{"formula": "SSeSn", "sg": "C2", "xc": "r²SCAN", "a [angstrom]": 12.97, "length of lattice vector b [angstrom]": 7.554, "unit cell dimension c [angstrom]": 7.555}
{"formula": "Al3As5Ga2", "sg": "Cm", "xc": "r²SCAN", "a [angstrom]": 6.950, "length of lattice vector b [angstrom]": 4.013, "unit cell dimension c [angstrom]": 16.52}
{"formula": "TiHf2NbO8", "sg": "C2/m", "xc": "MACE-MPA-0 (machine-learned potential)", "bulk elastic modulus [GPa]": 195}
{"formula": "HfMo2Se8W", "sg": "Pmm2", "xc": "GFN1-xTB (tight binding)", "remark": "doubtful: it relaxed to a cell whose proportions differ from the given one's by over 8%", "volume [Å3/atom]": 20.7}
{"formula": "sodium iron arsenide", "sg": "P4/nmm", "case": "cadmium substituting for sodium, substituted fraction x = 1/8", "xc": "TPSS", "density of states within about 0.4 eV of the Fermi energy [states/eV per atom]": 0.620, "total magnetization of the cell [μ_B]": 0.000, "maximum site-projected spin moment [μ_B]": 2.013}
{"formula": "HfN3TiZr", "sg": "P3m1", "case": "neutral hafnium on the titanium site, periodic cell with 24 atoms", "xc": "GGA-PBEsol", "density of states within about 0.4 eV of the Fermi energy [states/eV per atom]": 0.328}
{"formula": "CdSeTeZn", "sg": "R3m", "case": "neutral cadmium on the zinc site, periodic cell with 28 atoms", "xc": "GGA-PBE", "average outward displacement of the defect's nearest neighbors [angstrom]": 0.150, "maximum atomic displacement in the host lattice [angstrom]": 0.150}
{"formula": "(100) MoSi4W surface", "sg": "C2/m", "case": "film 7.8 angstroms in thickness", "xc": "DFT-LDA", "density of states within about 0.2 eV of the Fermi energy [states/eV per atom]": 0.508}
{"formula": "(10-10) Al3Ba3Ge2Si surface", "sg": "R32", "case": "film 8.7 angstroms in thickness", "xc": "GGA-PBE", "density of states within about 0.2 eV of the Fermi energy [states/eV per atom]": 0.590}
{"formula": "(11-20) Bi2NiPd surface", "sg": "P-3m1", "case": "film 8.4 angstroms in thickness", "xc": "GGA-PBEsol", "calculated Eg [eV]": 0.00}
{"formula": "(100) NbO4Ti surface", "sg": "Cmmm", "case": "film 13.2 angstroms in thickness", "xc": "GGA-PBEsol", "density of states within about 0.2 eV of the Fermi energy [states/eV per atom]": 0.484}
{"formula": "Al2As2Cs2O7", "sg": "C2", "case": "nitrogen substituting for oxygen (site 2 of 3), substituted fraction x = 1/14", "xc": "PBEsol+D3", "calculated maximum gap around the Fermi energy [eV]": 2.761, "calculated occupied-unoccupied gap [eV]": 0.535}
{"formula": "(100) Ge4Si surface", "sg": "C2/m", "case": "slab thickness 5.8 Å, H-passivated", "xc": "GLLB-SC", "calculated minimum direct energy gap [eV]": 2.555, "lab value": "Si0.2Ge0.8 (hexagonal (lonsdaleite, 2H) random alloy, P63/mmc): band gap = 0.57 eV (nanostructure, 4 K, photoluminescence)"}
{"formula": "SSeW", "sg": "P-3m1", "case": "2D slab, layer count 1", "xc": "PBE+D3(BJ)", "remark": "doubtful", "ionization energy [eV]": 5.02}
{"formula": "(010) AuCuSn2 surface", "sg": "Imm2", "case": "film 16.0 angstroms in thickness", "xc": "r²SCAN", "calculated Eg [eV]": 0.00}
{"formula": "HfTaSe3Te", "sg": "Pm", "xc": "r²SCAN", "density of states within about 0.4 eV of the Fermi energy [states/eV per atom]": 0.398}